Computed values

Task: estimate the GGA-PBEsol result for the BeFeNiSi(110) surface (space group F4̄3m, cubic) (7.6 Å film) (remark: doubtful).
Answer: surface energy γ 2.44 J m-2

As measured, bulk SiO2 (P42/mnm) has an optical gap of 8.75 eV (single crystal, 290 K, optical absorption threshold).
Task: estimate the HSE06@PBE result for the rutile-type SiO₂(100) surface (10.5 Å film).
Answer: theoretical smallest direct gap 6.682 eV

Task: estimate the r²SCAN+rVV10 result for neutral V_O (site 3 of 4) in SnGeHf₂O₈ (space group Cmm2, orthorhombic) (24-atom cell, from the pure elements) (remark: doubtful: it includes the strain energy of another functional's geometry).
Answer: formation enthalpy 4.93 eV

Q: What does MACE-MPA-0 (machine-learned potential) give for K₆Cl₅Br (space group P2/m, monoclinic)?
A: The lowest q = 0 optical phonon frequency ν_opt (minus sign if imaginary) is 54.32 1/cm.